SC16 gallium arsenide was studied in optPBE-vdW, where its calculated Vickers hardness (empirical relation) equals 5.942 GPa, its polycrystalline longitudinal elastic wave velocity v_l equals 4.469 km/s, its S-wave velocity of the polycrystalline material equals 2.704 km/s and its Debye temperature from elastic constants equals 316.1 K. Experiment gives GaAs (F-43m) a Vickers hardness of 6.8 GPa (load 0.5 N, 295 K), a longitudinal speed of sound of 5.15 km/s (acoustic velocity for backward Brillouin scattering) and a transverse speed of sound of 3.35 km/s (single crystal, 300 K, piezoelectrically active shear mode). Experiment gives GaAs (cubic, F-43m) a Debye temperature of 344 K.
Within MACE-MPA-0 (machine-learned potential), Ge7Si (P-43m) is found to have a calculated Vickers hardness (empirical relation) of 6.528 GPa, a polycrystalline longitudinal elastic wave velocity v_l of 5.226 km/s, a S-wave velocity of the polycrystalline material of 2.981 km/s and a Debye temperature from elastic constants of 347.4 K.
Within DFT (PBEsol), Ga4As3Sb (P-43m) is found to have a calculated Vickers hardness (empirical relation) of 5.692 GPa, a polycrystalline longitudinal elastic wave velocity v_l of 4.592 km/s, a S-wave velocity of the polycrystalline material of 2.647 km/s and a Debye temperature from elastic constants of 302.8 K.
Within PET-OMat-S (machine-learned potential), AlSb (F-43m) is found to have a calculated Vickers hardness (empirical relation) of 4.286 GPa, a polycrystalline longitudinal elastic wave velocity v_l of 4.618 km/s, a S-wave velocity of the polycrystalline material of 2.636 km/s and a Debye temperature from elastic constants of 280.0 K. In the lab, it shows a microindentation hardness of 400 kgf/mm² (zinc blende, 20 g load, PMT-3 microhardness tester), a longitudinal speed of sound of 4.85 km/s (298 K), a transverse speed of sound of 2.84 km/s and a Debye temperature of 292 K (referred to 0 K).